DFT results

AgK3Cl4 (space group Cmmm, #65) | optB88-vdW | mean atomic volume 27.6 Å³/atom
AgNa2AsS4 (space group I-4, #82) | DFT (PBEsol) | computed band gap 1.18 eV
MgSe2 (space group R-3m, #166), +1.2% equibiaxial strain in (0001) | AM05 | frequency of the lowest Γ-point optical mode (negative values denote imaginary frequencies) 82.59 cm⁻¹
In4GaP5 (space group R3m) | PET-MAD-S 1.6 (machine-learned potential) | bulk modulus K 67 GPa
Hg5MgSe4Te2 (space group P3m1, #156), +2% biaxial strain parallel to (0001), zero out-of-plane strain | LC-ωPBE | computed band gap 4.14 eV
CsRbCaCl4 (space group I4mm), -2.4% biaxial strain in the (001) plane | r²SCANh+SOC | computed band gap 6.45 eV
Ba4SeS3I4 (space group C2, #5) | hybrid DFT (HSE06) | calculated density 4.468 g/cc | mean nearest-neighbour (NN) spacing 2.941 Å | lattice parameter a 19.12 Å | unit cell dimension b 6.279 Å | unit cell dimension c 8.169 Å | lattice parameter β (conventional cell) 111.0 degrees
ZnRh2CaSr (space group Imm2, #44) | DFT (r2SCAN) | mean atomic volume 21.2 Å³/atom
Sn2Mg2GeO8 (space group C2, #5) | DFT (PBEsol) | frequency of the lowest Γ-point optical mode (negative values denote imaginary frequencies) 131.3 cm⁻¹ | ⟨ε∞⟩ 3.725 | orientationally averaged refractive index in the long-wavelength limit 1.930
ordered Si0.25Ge0.75 (space group R3m, #160), +3% equibiaxial strain in (0001) | MACE-MPA-0 (machine-learned potential) (remark: without LO-TO splitting) | maximum zone-center phonon frequency (no LO-TO splitting) 328 cm⁻¹
ZnLi2 (space group Cmcm, #63) | hybrid DFT (HSE06) | E_form -0.12 eV per atom
Ga3P2As (space group Pmn21) | hybrid DFT (HSE06) | computed direct band gap 2.040 eV
Ti4N (space group Pm-3m, #221), constrained to the Zr4N lattice | SCAN (remark: doubtful: the cells may be in different spin or electronic states, so their differences needn't come from the stated change) | N(E) within ~0.2 eV of EF 1.060 states/eV per atom
ZrGeO4 (space group Cmmm, #65), +1.5% equibiaxial strain in (001) | DFT (r2SCAN) | mean atomic volume 11.4 Å³/atom [experimental value: unstrained ZrGeO4 (I41/a): volume = 10.41 Å³/atom (diffraction)]
CuCo2Hf (space group P4/mmm, #123) | MACE-MPA-0 (machine-learned potential) | elastic modulus C44 109.8 GPa | Voigt-Reuss-Hill Poisson ratio ν_VRH 0.299 | longitudinal wave speed cL in a polycrystal 5.083 km s⁻¹ | transverse acoustic velocity vT in polycrystalline form 2.723 km s⁻¹ | Debye temperature from elastic wave velocities 383.2 K
Mg3Pt2Au (space group P4/mmm) | OFR2 | mean atomic volume 15.8 Å³/atom
CuPdAsSe (space group P4/nmm, #129) | OFR2 | mean atomic volume 21.7 Å³/atom
ZnYAlCa (space group P4mm, #99) | SOGGA | N(E) within ~0.2 eV of EF 0.587 states/eV per atom | mean magnitude of the group velocity on the Fermi surface 3.713 10⁵ m/s
TaVMg2N4 (space group P2/m, #10), constrained to the Mg2TiTaN4 lattice | hybrid DFT (HSE06) | max. atomic spin moment ms 1.583 μ_B
SnZr2S2Se4 (space group P3m1, #156) | DFT (LDA) | mean atomic volume 23.1 Å³/atom
Ru7Al2 (space group P-3m1) | DFT (PBEsol) (remark: without LO-TO splitting) | maximum zone-center phonon frequency (no LO-TO splitting) 376 cm⁻¹
ZnLa2O2 (space group I4/mmm, #139) | hybrid DFT (HSE06) | bulk modulus K 58 GPa
CdBe4Te5 (space group I-4m2, #119), under uniaxial strain of -0.8% in the [001] direction | HISS | computed direct band gap 2.695 eV | ΔE vs. the undeformed cell 0.362 meV/atom | σ (uniaxial, tension positive) -0.586 GPa
GaTa4SiN2 (space group P-6m2, #187) | PET-OMat-S (machine-learned potential) | E_form -0.63 eV per atom
AlYO2S (space group P4mm, #99) | SevenNet-l3i5+D3(BJ) (machine-learned potential) | frequency of the lowest Γ-point optical mode (negative values denote imaginary frequencies) 211.7 cm⁻¹
ZrScLa2P4 (space group P2/m, #10) | DFT (PBEsol) | Debye temperature from elastic wave velocities 402.6 K
Cu4Mg2Ca (space group I4/mmm, #139) | DFT (r2SCAN) | lattice parameter a 6.600 Å | unit cell dimension c 5.407 Å | calculated density 4.835 g/cc | mean nearest-neighbour (NN) spacing 2.580 Å
Si2CN4 (space group Aea2, #41) | DFT (r2SCAN) | frequency of the lowest Γ-point optical mode (negative values denote imaginary frequencies) 98.95 cm⁻¹
ordered Cd0.5Zn0.5Se (space group Pmn2_1, #31) | HSE03 | computed direct band gap 1.640 eV [experimental value: Cd0.5Zn0.5Se (alloy, F-43m): band gap = 2.1 eV (experimental value quoted from Adachi's 2009 compilation)]
ordered In0.6Ga0.2Al0.2P (space group Cm, #8) | PET-OMat-S (machine-learned potential) | mean atomic volume 24.0 Å³/atom
Cd2GeSe4 (space group I-42m), +2.4% biaxial strain in the (001) plane | DFT (r2SCAN) | mean atomic volume 29.1 Å³/atom
GaGe2Bi (space group I-42d, #122) | PET-OMat-S (machine-learned potential) | polycrystalline shear modulus in the Voigt-Reuss-Hill approximation 24.43 GPa | modulus of elasticity (Hill average) 61.15 GPa | elastic modulus C11 61.32 GPa | elastic modulus C12 30.22 GPa | elastic modulus C13 29.58 GPa | elastic modulus C33 68.22 GPa